monoclinic GaSc$_2$YN$_4$ (No. 6); PBE0; calculated max. energy gap near E$_F$ 3.522 eV; calculated energy of the lowest unoccupied state relative to the highest occupied state 3.522 eV
SiGe (Imm2), neutral Si-on-Ge antisite (next to 3 Ge and 1 Si), 32-atom cell; HSE06@PBE; calculated max. energy gap near E$_F$ 1.032 eV; calculated energy of the lowest unoccupied state relative to the highest occupied state 1.032 eV; vs experimental value: Si0.5Ge0.5 (alloy, amorphous): optical gap 1.43 eV (film, hydrogenated a-Si,Ge:H, about 50 at.% Ge, magnetron sputtered, Tauc plot)
BeY3CrS7 (P63); DFT-r2SCAN (remark: not the ground state); calculated max. energy gap near E$_F$ 1.364 eV; calculated energy of the lowest unoccupied state relative to the highest occupied state 1.364 eV
RhBiSe (P213); DFT-HSE06; calculated max. energy gap near E$_F$ 0.720 eV; calculated energy of the lowest unoccupied state relative to the highest occupied state 0.720 eV
HPN2 (P212121), neutral N vacancy (3-fold site), 32-atom cell; DFT-HSE06; calculated max. energy gap near E$_F$ 2.242 eV; calculated energy of the lowest unoccupied state relative to the highest occupied state 2.106 eV; total spin moment m$_s$ of the cell 1 μ_B; highest spin moment of any atom 0.151 μ_B
Sn2TiO4 (P42/mbc), Ca substituting for Sn, 1 in 8; DFT-r2SCAN; calculated max. energy gap near E$_F$ 0.999 eV; calculated energy of the lowest unoccupied state relative to the highest occupied state 0.999 eV; vs experimental value: undoped Sn2TiO4 (P42/mbc): band gap 1.5 eV (powder, surface photovoltage spectroscopy)
Y2CI2 (P-3m1); rVV10; calculated max. energy gap near E$_F$ 0.462 eV; calculated energy of the lowest unoccupied state relative to the highest occupied state 0.462 eV
CsAuCdSe2 (C2/m), neutral Cs vacancy, 30-atom cell; DFT-HSE06; calculated max. energy gap near E$_F$ 2.748 eV; calculated energy of the lowest unoccupied state relative to the highest occupied state 0.000 eV
tetragonal Ga$_2$SiTe (No. 122); DFT-HSE06; calculated max. energy gap near E$_F$ 1.456 eV; calculated energy of the lowest unoccupied state relative to the highest occupied state 1.456 eV
LiNbO3-type ZnGeO$_3$ (No. 161), Sn replacing Ge, 1/8 substitution; DFT-r2SCAN; calculated max. energy gap near E$_F$ 2.337 eV; calculated energy of the lowest unoccupied state relative to the highest occupied state 2.337 eV
cubic VHfF$_6$ (No. 225); DFT-HSE06; calculated max. energy gap near E$_F$ 5.478 eV; calculated energy of the lowest unoccupied state relative to the highest occupied state 3.906 eV; highest spin moment of any atom 2.455 μ_B
tetragonal GaAgTe$_2$ (No. 122); DFT-HSE06; calculated max. energy gap near E$_F$ 1.182 eV; calculated energy of the lowest unoccupied state relative to the highest occupied state 1.182 eV; vs experimental value: band gap 1.32 eV
monoclinic SrP$_4$ (No. 14), neutral P self-interstitial, 30-site supercell; DFT-HSE06; calculated max. energy gap near E$_F$ 0.606 eV; calculated energy of the lowest unoccupied state relative to the highest occupied state 0.111 eV; total spin moment m$_s$ of the cell 1 μ_B; highest spin moment of any atom 0.187 μ_B
titanite-type AlCaSiO$_4$F, Bi replacing Si, 1/4 substitution; TPSSh; calculated max. energy gap near E$_F$ 2.699 eV; calculated energy of the lowest unoccupied state relative to the highest occupied state 1.207 eV; total spin moment m$_s$ of the cell 1 μ_B; highest spin moment of any atom 0.229 μ_B
InGa3Al2P6 (C222); DFT-HSE06; calculated max. energy gap near E$_F$ 2.270 eV; calculated energy of the lowest unoccupied state relative to the highest occupied state 2.270 eV
Cs2H2Hg3OI8 (P1), Zn substituting for Hg (4-fold site), 1 in 6; GAM; calculated max. energy gap near E$_F$ 1.832 eV; calculated energy of the lowest unoccupied state relative to the highest occupied state 1.832 eV
monoclinic Na$_3$BS$_3$ (No. 15), neutral F in an interstitial position, 28-site supercell; DFT-PBEsol; calculated max. energy gap near E$_F$ 2.499 eV; calculated energy of the lowest unoccupied state relative to the highest occupied state 0.000 eV
CaWO4 (I41/a), Ba substituting for Ca, 25% Ba; HISS; calculated max. energy gap near E$_F$ 6.736 eV; calculated energy of the lowest unoccupied state relative to the highest occupied state 6.736 eV
Sc5In2AlN8 (C222), neutral Sc vacancy (site 1 of 4), 48-atom cell; DFT-PBEsol; calculated max. energy gap near E$_F$ 1.369 eV; calculated energy of the lowest unoccupied state relative to the highest occupied state 0.000 eV
BaPtAs2O8 (C2/m), neutral O vacancy (site 2 of 3), 36-atom cell; DFT-HSE06; calculated max. energy gap near E$_F$ 3.304 eV; calculated energy of the lowest unoccupied state relative to the highest occupied state 3.304 eV
Cd3Zn3S2Se4 (Pm), Te substituting for S (next to 2 Cd and 2 Zn), 1 in 4; DFT-PBEsol; calculated max. energy gap near E$_F$ 0.600 eV; calculated energy of the lowest unoccupied state relative to the highest occupied state 0.600 eV
BiGaIr2Nb2 (Fdd2), Co-for-Ir substitution (Co(Ir)), 1 in every 8 substituted; DFT-PBEsol; calculated max. energy gap near E$_F$ 0.406 eV; calculated energy of the lowest unoccupied state relative to the highest occupied state 0.406 eV
tetragonal VMgO$_2$ (No. 141); DFT-HSE06; calculated max. energy gap near E$_F$ 2.761 eV; calculated energy of the lowest unoccupied state relative to the highest occupied state 2.761 eV; highest spin moment of any atom 2.358 μ_B
trigonal AlIn$_2$PAs$_2$ (No. 156); DFT-r2SCAN; calculated max. energy gap near E$_F$ 0.884 eV; calculated energy of the lowest unoccupied state relative to the highest occupied state 0.884 eV
rhombohedral AlCr$_2$ScS$_6$ (No. 146), neutral antisite Al on the Cr sublattice (site 2 of 2), 30-site supercell; DD-RSH-CAM; calculated max. energy gap near E$_F$ 1.931 eV; calculated energy of the lowest unoccupied state relative to the highest occupied state 1.931 eV; total spin moment m$_s$ of the cell 15 μ_B; highest spin moment of any atom 3.046 μ_B
SiO2 (P1); DFT (LDA); calculated max. energy gap near E$_F$ 5.660 eV; calculated energy of the lowest unoccupied state relative to the highest occupied state 5.660 eV; vs experimental value: SiO2 (phase not stated): band gap 9.1 eV (298 K)
wurtzite ZnO (No. 186), Co replacing Zn, 1/24 substitution; DFT-HSE06 (remark: doubtful); calculated max. energy gap near E$_F$ 2.019 eV; vs experimental value: undoped ZnO (wurtzite, P63mc): band gap 3.2 eV
monoclinic MgBaSiS$_4$ (No. 11), neutral Mg vacancy, 28-site supercell; DFT-HSE06; calculated max. energy gap near E$_F$ 3.290 eV; calculated energy of the lowest unoccupied state relative to the highest occupied state 3.290 eV
Cu2HfSe3 (P-1), Cl substituting for Se (next to 3 Cu and 3 Hf), 1 in 12; r²SCAN+rVV10; calculated max. energy gap near E$_F$ 0.764 eV; calculated energy of the lowest unoccupied state relative to the highest occupied state 0.000 eV
tetragonal Ga$_3$In$_2$As$_4$Sb (No. 119), neutral antisite As on the In sublattice, 30-site supercell; HISS+SOC; calculated max. energy gap near E$_F$ 0.570 eV; calculated energy of the lowest unoccupied state relative to the highest occupied state 0.570 eV
rhombohedral Al$_2$InP$_3$ (No. 146); DFT-HSE06; calculated max. energy gap near E$_F$ 2.445 eV; calculated energy of the lowest unoccupied state relative to the highest occupied state 2.445 eV
trigonal HgMgTe$_2$ (No. 156), Ag replacing Mg, 1/9 substitution; DFT-HSE06; calculated max. energy gap near E$_F$ 0.913 eV; calculated energy of the lowest unoccupied state relative to the highest occupied state 0.000 eV